Computed values

compound & space group & system & theory & remark & result & observed \\
\hline
Sn$_{5}$SSe$_{3}$Te & R3m & uniaxial strain ∥ [0001]: +1.5%, transverse dimensions constant & DFT-PBEsol & - & lowest optical-branch frequency at the BZ center (negative for an imaginary mode) 10.48 cm⁻¹ & - \\
Ti & Fddd & - & vdW-DF-cx & - & DOS near E$_{F}$ (about ±0.2 eV) 2.083 states/eV per atom; Fermi velocity averaged over the Fermi surface 2.320 10⁵ m/s & - \\
Mg$_{4}$ZnSn & P4/mmm & - & PET-OMAD-S (machine-learned potential) & - & second-order elastic constant C$_{44}$ 15.94 GPa; ν$_{VRH}$ 0.326; polycrystalline longitudinal sound velocity 4.404 km/s; aggregate shear-wave velocity V$_{S}$ 2.239 km/s; θ$_{D}$^el 259.6 K & - \\
Cu$_{2}$InGaSe$_{4}$ & I$\bar{4}$ & +1% [110] uniaxial strain & DFT (r2SCAN) & without LO-TO splitting & top zone-centre optical mode 232 cm⁻¹ & - \\
orthorhombic KCN & Pmmn & [001]–[100] shear strain: +4.5% & DFT (LDA) & - & strain energy 0.510 meV atom⁻¹; shear stress τ 0.206 GPa & - \\
LaSeF & P6$_{3}$mc & - & SevenNet-0 (machine-learned potential) & without LO-TO splitting & top zone-centre optical mode 231 cm⁻¹ & - \\
Ga$_{3}$AlN$_{2}$P$_{2}$ & Cmm2 & - & optB88-vdW & - & formation enthalpy -0.50 eV atom⁻¹ & - \\
TaNiSi & F$\bar{4}$3m & under biaxial strain of -2% in the (001) plane & hybrid DFT (HSE06) & - & DOS near E$_{F}$ (about ±0.2 eV) 0.481 states/eV per atom; Fermi velocity averaged over the Fermi surface 5.318 10⁵ m/s; strain energy 10.54 meV atom⁻¹; average in-plane stress (σ$_{xx}$ + σ$_{yy}$)/2 (tensile > 0) -6.256 GPa & - \\
La$_{2}$CdCuSi$_{2}$ & P$\bar{6}$m2 & - & DFT-PBEsol & - & formation enthalpy -0.55 eV atom⁻¹ & - \\
LaScPt2Ga2 & P-3m1 & - & hybrid DFT (HSE06) & - & calculated band-gap energy 0.00 eV & - \\
Li$_{2}$Hg$_{2}$PSb & R3m & - & DFT-PBEsol & - & second-order elastic constant C$_{33}$ 91.49 GPa; second-order elastic constant C$_{44}$ 23.53 GPa; ν$_{VRH}$ 0.299; polycrystalline longitudinal sound velocity 3.302 km/s; aggregate shear-wave velocity V$_{S}$ 1.767 km/s; θ$_{D}$^el 211.7 K & - \\
ordered In$_{0.2}$Ga$_{0.8}$P & R3m & -2% [0001] uniaxial strain & hybrid DFT (HSE06) & - & calculated direct band gap 1.905 eV & - \\
MoNi$_{3}$ & P6$_{3}$/mmc & - & DFT-PBEsol & - & lowest optical-branch frequency at the BZ center (negative for an imaginary mode) 130.2 cm⁻¹; phonon-limited basal-plane resistivity at room temperature 22.69 μΩ-cm; c-axis ρ$_{e}$-ph at room temperature 85.97 μΩ-cm; electron-phonon coupling parameter 0.422; electron mean free path (EMFP) at room temperature 4.290 nm & - \\
TiAs$_{2}$O$_{6}$F$_{2}$ & P$\bar{3}$ & - & DFT (LDA) & doubtful: it includes the strain energy of another functional's geometry & formation enthalpy -2.08 eV atom⁻¹ & - \\
AuAl & P-6m2 & - & rev-vdW-DF2 & - & volume per atom 18.8 A^3/atom & - \\
CaLaRu$_{2}$Sn$_{2}$ & P4mm & under biaxial strain of +4.5% in the (001) plane & DFT (r2SCAN) & without LO-TO splitting & top zone-centre optical mode 195 cm⁻¹ & - \\
BaYSb & P4/nmm & - & DFT (LDA) & doubtful: it includes the strain energy of another functional's geometry & formation enthalpy -0.85 eV atom⁻¹ & - \\
MgZn$_{4}$Te$_{2}$Se$_{3}$ & Cm & - & DFT (r2SCAN) & - & volume per atom 25.7 A^3/atom & - \\
BaCa2P2 & P-3m1 & +3% uniaxial strain along [11-20] & DFT (r2SCAN) & - & lowest optical-branch frequency at the BZ center (negative for an imaginary mode) 77.56 cm⁻¹; average high-frequency dielectric constant 6.097; orientationally averaged refractive index in the long-wavelength limit 2.469 & - \\
Cd$_{3}$HgZn$_{2}$Te$_{6}$ & Cm & under biaxial strain of +3% in the (100) plane & hybrid DFT (HSE06) & - & volume per atom 33.8 A^3/atom & - \\
CuIn$_{4}$AlTe$_{8}$ & P$\bar{4}$2m & - & HISS & - & calculated band-gap energy 1.43 eV & - \\
RaMgPH & P3m1 & - & hybrid DFT (HSE06) & - & formation enthalpy -0.80 eV atom⁻¹ & - \\
L12 CrNi$_{3}$ & Pm$\bar{3}$m & - & LAK & - & calculated band-gap energy 0.00 eV & - \\
CN$_2$Nb$_2$W & Amm2, No. 38 & +4.5% [010]/[001] shear strain & HSE12+SOC & - & calculated band-gap energy 0.00 eV & - \\
alpha-Sn & - & under biaxial strain of +1% in the (110) plane & DFT-PBEsol & - & lowest optical-branch frequency at the BZ center (negative for an imaginary mode) 179.6 cm⁻¹ & - \\
PtCu$_{2}$Ga & P4/mmm & - & hybrid DFT (HSE06) & doubtful: differences from other cells or methods may come from unequal k-meshes, smearings or other settings & lowest optical-branch frequency at the BZ center (negative for an imaginary mode) 114.7 cm⁻¹ & - \\
Hg$_{5}$Zn$_{2}$S$_{7}$ & I$\bar{4}$m2 & - & DFT (r2SCAN) & - & mass density 6.710 g cm⁻³; average distance from each atom to its closest neighbor 2.474 Å; unit cell dimension a 4.048 Å; lattice constant c 41.01 Å; mean distance d$_{avg}$ of the 4 nearest atoms from the S site 2.502 Å & - \\
Li$_{2}$InCl$_{3}$ & Immm & - & DFT (r2SCAN) & - & volume per atom 22.3 A^3/atom & - \\
hexagonal diamond Si & P63/mmc & -1% uniaxial strain along [0001] & DFT-PBEsol & - & calculated band-gap energy 0.24 eV & unstrained Si (4-layer polytype, P63/mmc): band gap 1.2 eV (optical transmission) \\
InAl$_{4}$P$_{4}$As & R3m & - & BEEF-vdW & - & CBM effective mass 0.36 m₀ & - \\
In$_{2}$Ga$_{2}$As$_{3}$Sb & P3m1 & at a pressure of 2 GPa & r²SCAN+D3(BJ)-ATM & - & volume per atom 26.0 A^3/atom & - \\
YNiSi & P-6m2 & - & SevenNet-l3i5 (machine-learned potential) & doubtful: it relaxed to a cell whose proportions differ from the given one's by over 8%; without LO-TO splitting & top zone-centre optical mode 341 cm⁻¹ & - \\